Calculated properties

Task: estimate the WC result for Na6CSe (space group P-6m2).
Answer: DOS within ~0.2 eV of EF 0.214 states/eV per atom

Q: What does PBEsol give for VTi4CN4 (space group Immm) (-1.5% (001) biaxial strain)?
A: The DOS within ~0.2 eV of EF is 0.424 states/eV per atom, the strain energy per atom is 8.696 meV/atom and the average in-plane stress (tensile positive) is -10.13 GPa.

Q: What does optB88-vdW give for Pb3Ge7 (space group Cm) (using the Sn3Ge7 cell parameters)?
A: The DOS within ~0.2 eV of EF is 0.101 states/eV per atom.

Task: estimate the PBEsol result for SnCuAuAg (space group P3m1) (-2% (0001) biaxial strain).
Answer: DOS within ~0.2 eV of EF 0.407 states/eV per atom, average Fermi velocity 9.145 10⁵ m/s and average in-plane stress (tensile positive) -2.284 GPa

Task: estimate the PBE result for Mn3Ge (space group Pm-3m).
Answer: DOS within ~0.2 eV of EF 1.158 states/eV per atom, average Fermi velocity 1.865 10⁵ m/s, near-EF spin polarization 53.10 %, largest local magnetic moment (spin contribution) 1.731 Bohr magnetons and E − E(P63/mmc) 14.83 meV/atom
In experiments on Mn3Ge (Pm-3m), the ordered moment is 0.87 μB (powder, for Mn, saturation magnetisation per Mn).

Task: estimate the rVV10 result for VAl (space group P-6m2).
Answer: DOS within ~0.2 eV of EF 0.713 states/eV per atom and average Fermi velocity 3.571 10⁵ m/s

Task: estimate the PBEsol result for PtCo2Fe2 (space group R3m).
Answer: DOS within ~0.2 eV of EF 1.119 states/eV per atom, near-EF spin polarization -69.86 % and largest local magnetic moment (spin contribution) 2.698 Bohr magnetons

Q: What does GFN1-xTB (tight binding) give for WNbS4 (space group Cm) (biaxially strained by +2.4% in the (100) plane, cell otherwise fixed)?
A: The DOS within ~0.2 eV of EF is 0.836 states/eV per atom, the strain energy per atom is 11.36 meV/atom and the average in-plane stress (tensile positive) is 3.986 GPa.

Task: estimate the r2SCAN result for Al3NiPt (space group P3m1) (under an applied pressure of 12 GPa).
Answer: DOS within ~0.2 eV of EF 0.182 states/eV per atom

Task: estimate the vdW-DF-C09 result for Cu3Au-type Pt3Zn (using the MnPt3 cell parameters).
Answer: DOS within ~0.2 eV of EF 0.846 states/eV per atom and average Fermi velocity 4.531 10⁵ m/s

Q: What does LDA give for MoPI (space group P-6m2) (under an applied pressure of 1.5 GPa)?
A: The DOS within ~0.2 eV of EF is 0.614 states/eV per atom.

Q: What does PBE give for GeZn2PSb (space group P4mm)?
A: The DOS within ~0.2 eV of EF is 0.329 states/eV per atom.

Q: What does PBEsol+D3(BJ) give for InBAs2 (space group P-4m2) (biaxially strained by +4.5% in the (001) plane, cell otherwise fixed)?
A: The DOS within ~0.2 eV of EF is 0.044 states/eV per atom, the strain energy per atom is 39.92 meV/atom and the average in-plane stress (tensile positive) is 6.817 GPa.

Task: estimate the PBEsol result for Ba2NiCrO6 (space group P4/mmm).
Answer: DOS within ~0.2 eV of EF 0.644 states/eV per atom, near-EF spin polarization -54.60 % and largest local magnetic moment (spin contribution) 0.690 Bohr magnetons

Task: estimate the PBE result for ZnIn (space group P-6m2).
Answer: DOS within ~0.2 eV of EF 0.399 states/eV per atom and average Fermi velocity 12.69 10⁵ m/s

Task: estimate the PBEsol result for NbCrS4 (space group Cmmm).
Answer: DOS within ~0.2 eV of EF 0.509 states/eV per atom, near-EF spin polarization 22.59 % and largest local magnetic moment (spin contribution) 2.119 Bohr magnetons